Computed values

We ran MACE-MPA-0 (machine-learned potential) on Y2CoPtB [P4/mmm] (-1.5% biaxial strain in the (110) plane) and found that its V/N is 18.2 Å³/atom. When Al$_2$GaN$_3$ [P4/nmm] (-1.2% biaxial strain in the (110) plane) is calculated with r2SCAN, the V/N is 8.5 Å³/atom. When PbHf$_2$C MAX phase (+0.75% biaxial strain in the (0001) plane) is calculated with HSE06, the V/N is 18.1 Å³/atom. When ordered In$_{0.75}$Ga$_{0.25}$As$_{0.25}$P$_{0.25}$Sb$_{0.5}$ [Cm] is calculated with BEEF-vdW, the V/N is 31.1 Å³/atom. We ran AM05 on Ag$_4$PtNb [F$\bar{4}$3m] and found that its V/N is 16.6 Å³/atom. We ran PET-OMAD-S (machine-learned potential) on TiIrCu [Cmcm] (at 2.5 GPa) and found that its V/N is 13.5 Å³/atom. When ordered Hg$_{0.25}$Zn$_{0.75}$Te [R3m] is calculated with PBEsol, the V/N is 29.5 Å³/atom. We ran LDA on D022 Al$_3$Nb (-2.4% biaxial strain in the (110) plane) and found that its V/N is 14.7 Å³/atom. When SbTe$_5$ [P2/m] (+3% biaxial strain in the (001) plane) is calculated with LDA, the V/N is 31.5 Å³/atom. When ordered Sn$_{0.25}$Si$_{0.75}$ [Pmn2$_1$] is calculated with LDA, the V/N is 22.5 Å³/atom. We ran optB88-vdW on SnMgO$_3$ [P2$_1$/m] (+3% biaxial strain in the (001) plane) and found that its V/N is 14.4 Å³/atom. When ordered Zn$_{0.25}$Cd$_{0.5}$Hg$_{0.25}$S [P$\bar{4}$2m] is calculated with Stillinger-Weber (force field), the V/N is 23.6 Å³/atom. When HfNb2Mo3 [Amm2] is calculated with PET-MAD-S 1.6 (machine-learned potential), the V/N is 17.3 Å³/atom. When zinc-blende CdSe [F$\bar{4}$3m] is calculated with LDA, the V/N is 27.5 Å³/atom. When CdSe (P63mc) is measured, the volume is 28.05 Å³/atom (diffraction). When alpha-NSe is calculated with rev-vdW-DF2, the V/N is 18.6 Å³/atom. When PdTa$_8$ [I4/mmm] is calculated with PBEsol, the V/N is 17.3 Å³/atom.